DFT results

| formula | space group | system | functional | remark | result | experimental value |
|---|---|---|---|---|---|---|
| rhombohedral InNaF4 | R-3m | - | PBEsol+D3(BJ) | - | volume 12.4 Å³/atom | - |
| tetragonal TaTiN2 | P4/mmm | ε_biax = +2% in the (001) plane | PBEsol | - | volume 10.3 Å³/atom | - |
| hexagonal AlInO3 | P6_3/mmc | - | PBE | - | electron effective mass 0.28 mₑ | - |
| MnO | P42/mmc | - | PBE | not the ground state | average DOS within approximately ±0.2 eV of the Fermi level 0.513 states/eV per atom; average electron speed at the Fermi level 2.913 10⁵ m/s; electron spin polarization in an energy window around EF 16.85 %; maximum local spin moment 3.273 μ_B | MnO (Fm-3m): ordered moment = 5 μB (for Mn, neutron diffraction) |
| orthorhombic platinum monogermanide | - | - | MACE-MPA-0 (machine-learned potential) | - | volume 16.8 Å³/atom | volume = 16.14 Å³/atom (diffraction) |
| triclinic TiCoLi2O4 | P-1 | - | PBE | - | mass density 4.265 g/cm³; mean nearest-neighbour distance 1.977 Å; lattice parameter a 5.076 Å; unit-cell parameter b 5.825 Å; c 5.916 Å | - |
| monoclinic ordered CdScIn0.5Ga0.5O4 | C2/m | - | PBE | doubtful | harmonic mean of the directional hole effective masses 1.631 mₑ | - |
| GeBi2Te4 | - | sheet | PBE | without LO-TO splitting | ω_max(Γ) 176 cm^-1 | - |
| cubic InKRb2F6 | - | +3.6% biaxial strain in (001), no Poisson relaxation | r2SCAN | - | harmonic mean of the directional hole effective masses 2.529 mₑ; energy relative to the unstrained structure 11.50 meV per atom; direction-averaged in-plane stress σip (positive for tension) 2.833 GPa | - |
| orthorhombic ordered Si0.5Ge0.25Sn0.25 | Pmm2 | - | PBEsol | - | distance from Ge to its farthest first-shell neighbor 2.595 Å | - |
| LaMnSi2 | Cmcm | - | SevenNet-l3i5 (machine-learned potential) | - | volume 18.6 Å³/atom | volume = 18.86 Å³/atom (293 K, diffraction) |
| In2SiGeO7 | Cm | +1.6% uniaxial strain along [001] | PBEsol | - | distance from O to its farthest first-shell neighbor 1.764 Å; average lateral strain -0.544 % | - |